Simulation summary

r²SCAN+U predicts that K$_3$Sc$_2$MoO$_6$ [#12] has a computed least direct gap of 2.93 eV.
HSE06 hybrid DFT predicts that C$_{12}$H$_{12}$Cl$_2$CuN$_8$O$_8$ [#12] has a computed least direct gap of 2.91 eV.
HSE06 hybrid DFT predicts that CaMnO$_3$ [#63] has a computed least direct gap of 2.79 eV. When CaMnO3 (Pnma) is measured, the optical gap is 1.55 eV (at room temperature, from the onset of optical conductivity).
HSE06 hybrid DFT gives TlCuO [#119] a computed least direct gap of 1.69 eV, a computed band gap with spin-orbit coupling of 1.30 eV and a computed least direct gap with spin-orbit coupling of 1.58 eV.
GW (G0W0 from r²SCAN) gives SrWF$_6$ [#2] a computed least direct gap of 4.34 eV, a quasiparticle weight at valence top of 0.81 and a quasiparticle weight at conduction bottom of 0.81.
r2SCAN meta-GGA predicts that CaCd$_2$ZnO$_4$ [#10] has a computed least direct gap of 1.35 eV.
HSE06 hybrid DFT gives MgZnSi$_2$As$_4$ [#82] a computed least direct gap of 1.81 eV and a computed band gap with spin-orbit coupling of 1.76 eV.
HSE06 hybrid DFT predicts that K2Cr3O10 [P21/c] has a computed least direct gap of 3.45 eV and a computed band gap with spin-orbit coupling of 3.45 eV.
HSE06 hybrid DFT predicts that half-Heusler LiMgP has a computed least direct gap of 3.29 eV and a computed band gap with spin-orbit coupling of 2.15 eV. When it is measured, the band gap is 2.3 eV (cubic MgAgAs type (C1b, half-Heusler), powder, 300 K, UV-Vis diffuse reflectance).
r²SCAN+rVV10 predicts that LaPuNI$_2$Br [#12] has a computed least direct gap of 0.81 eV and a computed band gap with spin-orbit coupling of 0.55 eV.
HSE06 hybrid DFT predicts that cubic K2SiH6 [Fm-3m] has a computed least direct gap of 3.57 eV and a computed band gap with spin-orbit coupling of 3.11 eV.
HSE06 hybrid DFT predicts that LiTi$_2$O$_4$ [#12] has a computed least direct gap of 1.51 eV.
HSE06 hybrid DFT predicts that Gd2BiAuO6 [P-1] has a computed least direct gap of 1.79 eV and a computed band gap with spin-orbit coupling of 1.71 eV.
HSE06 hybrid DFT gives UTcS3 [Pnma] a computed least direct gap of 0.48 eV.
HSE06 hybrid DFT predicts that CdGaAlTe4 [I-4] has a computed least direct gap of 2.12 eV, a computed band gap with spin-orbit coupling of 1.69 eV and a computed least direct gap with spin-orbit coupling of 1.82 eV.
HSE06 hybrid DFT gives TiVAt$_6$ [#162] a computed least direct gap of 1.32 eV.
HSE06 hybrid DFT gives RbKRuF$_6$ [#149] a computed least direct gap of 2.52 eV.
HSE06 hybrid DFT predicts that Nd2(C2O4)(HPO3)2·4H2O [P-1] (remark: 4f levels left out) has a computed least direct gap of 5.62 eV.
HSE06 hybrid DFT predicts that C$_5$H$_5$Cl$_2$CuNO [#14] has a computed least direct gap of 3.18 eV.
HSE06 hybrid DFT predicts that Al$_2$UO$_6$ [#12] has a computed least direct gap of 3.41 eV, a computed band gap with spin-orbit coupling of 2.96 eV and a computed least direct gap with spin-orbit coupling of 3.16 eV.
HSE06 hybrid DFT gives Rb$_3$LaCe$_2$Se$_6$ [#12] a computed least direct gap of 3.24 eV.
r2SCAN meta-GGA predicts that Ho$_2$O$_2$(CN$_2$) [#164] (remark: 4f levels left out) has a computed least direct gap of 4.37 eV.
HSE06 hybrid DFT gives K$_2$TcBr$_2$F$_4$ [#12] a computed least direct gap of 3.79 eV.
HSE06 hybrid DFT predicts that MgFeB$_{14}$ [#74] has a computed least direct gap of 1.53 eV.